Task: estimate the DFT (LDA) result for tetragonal Al<sub>2</sub>InP<sub>3</sub> (space group I-4m2) (+2% uniaxial strain along [001]).
Answer: volume 21.9 Å³ per atom

Q: What does PBE0 give for orthorhombic CdSrBaP<sub>2</sub> (space group Cmc2<sub>1</sub>)?
A: The volume is 28.6 Å³ per atom.

Task: estimate the DFT (r2SCAN) result for CaBi2ZrO6 (space group R3) (at 6 GPa).
Answer: volume 14.1 Å³ per atom

Task: estimate the MACE-MPA-0 (machine-learned potential) result for NbW3Si8 (space group Pmmm).
Answer: volume 13.7 Å³ per atom

Q: What does DFT (r2SCAN) give for rhombohedral Nb<sub>5</sub>VN<sub>6</sub> (space group R32)?
A: The volume is 10.5 Å³ per atom.

Q: What does r2SCAN+rVV10 give for rock-salt SnTe (space group Fm-3m)?
A: The volume is 31.7 Å³ per atom.
Measurements on SnTe (Fm-3m) find a volume of 31.11 Å³/atom (diffraction).

Q: What does optB86b-vdW give for trigonal HgB<sub>2</sub>C<sub>8</sub>As<sub>8</sub> (space group P-3m1)?
A: The volume is 25.8 Å³ per atom.

Q: What does rVV10 give for monoclinic Pt<sub>2</sub>ZrS<sub>3</sub>Se<sub>3</sub> (space group Cm)?
A: The volume is 22.1 Å³ per atom.

Task: estimate the HSE06+D3 result for AlSCl (space group P3m1) (+1.5% uniaxial strain along [1-100]).
Answer: volume 24.2 Å³ per atom

Q: What does DFT (r2SCAN) give for monoclinic Rb<sub>3</sub>BAs<sub>2</sub> (space group C2/c)?
A: The volume is 34.9 Å³ per atom.
Measurements on Rb3BAs2 (C2/c) find a volume of 34.62 Å³/atom (diffraction).

Q: What does DFT (r2SCAN) give for trigonal GaSiCN (space group P3m1)?
A: The volume is 10.8 Å³ per atom.

Task: estimate the r2SCAN+rVV10 result for Mg2CuAgAl2 (space group C2/m).
Answer: volume 16.7 Å³ per atom

Q: What does DFT (LDA) give for triclinic BiInK<sub>2</sub>I<sub>4</sub>Br<sub>2</sub> (space group P1)?
A: The volume is 40.4 Å³ per atom.

Task: estimate the DFT (PBEsol) result for monoclinic ordered Cd<sub>0.5</sub>Zn<sub>0.5</sub>Se<sub>0.75</sub>Te<sub>0.25</sub> (space group C2).
Answer: volume 26.4 Å³ per atom

Task: estimate the HSE12 result for tetragonal GaAg<sub>2</sub>Sc (space group P4/mmm).
Answer: volume 18.9 Å³ per atom

Q: What does hybrid DFT (HSE06) give for fluorite-type In<sub>2</sub>Pt (+2.25% uniaxial strain along [110])?
A: The volume is 22.1 Å³ per atom.
In experiments on unstrained In2Pt (Fm-3m), the volume is 21.48 Å³/atom (diffraction).

Q: What does SOGGA give for Cd2Zn3Se5 (space group Imm2)?
A: The volume is 24.3 Å³ per atom.

Task: estimate the PET-OMat-S (machine-learned potential) result for Sr2FeTaO6 (space group Fm-3m) (remark: not the ground state).
Answer: volume 12.5 Å³ per atom
Measurements on Sr2FeTaO6 (P21/c) find a volume of 12.57 Å³/atom (diffraction).

Q: What does rev-vdW-DF2 give for CuPt2Zn (space group I-4m2)?
A: The volume is 14.2 Å³ per atom.

Q: What does DFT (r2SCAN) give for SnSi3O8 (space group Cmmm)?
A: The volume is 8.8 Å³ per atom.

Q: What does MACE-MPA-0 (machine-learned potential) give for rhombohedral Pb<sub>3</sub>ZnS<sub>3</sub>Se (space group R3m)?
A: The volume is 25.8 Å³ per atom.

Task: estimate the r2SCAN+D3(BJ)-ATM result for triclinic AlNaP<sub>2</sub>Se<sub>4</sub>S<sub>2</sub> (space group P1).
Answer: volume 23.3 Å³ per atom

Task: estimate the DFT (PBEsol) result for B20 CoSi (space group P213).
Answer: volume 10.5 Å³ per atom

Q: What does MS-PBEl give for trigonal VTa<sub>5</sub> (space group P-3m1)?
A: The volume is 17.1 Å³ per atom.

Task: estimate the DFT (PBEsol) result for monoclinic ordered AgAlSe<sub>1.5</sub>Te<sub>0.5</sub> (space group C2) (remark: doubtful: two programs disagree under PBEsol).
Answer: volume 25.4 Å³ per atom

Q: What does optB88-vdW give for tetragonal Ga<sub>2</sub>ScLa (space group P4/mmm)?
A: The volume is 22.7 Å³ per atom.

Task: estimate the SOGGA result for trigonal calcium nitride (space group P-3m1).
Answer: volume 16.8 Å³ per atom

Q: What does AM05 give for SnGe2Te6 (space group C2/c)?
A: The volume is 35.4 Å³ per atom.

Q: What does DFT (r2SCAN) give for cooperite (platinum(II) sulfide) (-2.4% biaxial strain in the (110) plane)?
A: The volume is 18.5 Å³ per atom.
Experiment gives unstrained PtS (P42/mmc) a volume of 18.36 Å³/atom (diffraction).

Task: estimate the DFT (r2SCAN) result for tetragonal ordered CdSe<sub>0.5</sub>S<sub>0.5</sub> (space group P-4m2) (1 + 1 superlattice).
Answer: volume 27.1 Å³ per atom

Task: estimate the PET-OMat-S (machine-learned potential) result for tetragonal SiNbC<sub>2</sub> (space group I4<sub>1</sub>/amd).
Answer: volume 10.3 Å³ per atom

Q: What does PET-MAD-S 1.6+D3(BJ) (machine-learned potential) give for orthorhombic ZnMg<sub>5</sub>O<sub>6</sub> (space group Amm2)?
A: The volume is 10.9 Å³ per atom.